formula & symmetry & case & functional & remark & result & measured \\
\hline
W2TiMoO8 & Cm, No. 8 & - & MACE-MPA-0 (machine-learned potential) & doubtful: it relaxed to a cell whose proportions differ from the given one's by over 8%; without LO-TO splitting & top optical phonon 621 cm-1 & - \\
InAl3N4 & P3m1, No. 156 & - & PBE+D3(BJ) & - & mean electronic relative permittivity 5.260; long-wavelength refractive index (mean over directions) 2.293 & - \\
InTe-II & - & - & WC & - & volume 29 Å³/atom & volume 29.22 Å³/atom (diffraction) \\
LiGaCl4 & C2/m, No. 12 & -1.5% uniaxial strain parallel to [010] & PET-OMat-S+D3(BJ) (machine-learned potential) & - & volume 21 Å³/atom & - \\
AlB7N8 & Cm, No. 8 & - & LDA & - & mean electron mass 1.04 m_e & - \\
Mn3TeO6 & R-3, No. 148 & +1% [11-20] uniaxial strain, lateral dimensions fixed & PBEsol & - & mean distance to the nearest neighbour 1.998 Å; shortest distance from O to its first shell of neighbours 1.958 Å; longest distance from O to its first shell of neighbours 2.414 Å & - \\
Li2MnN2 & P-3m1, No. 164 & -0.75% uniaxial strain parallel to [1-100] & optB86b-vdW+U & - & net moment 0.6 μB/atom & - \\
Co2HfGa2 & I4/mmm, No. 139 & - & PBEsol & - & volume 14 Å³/atom & - \\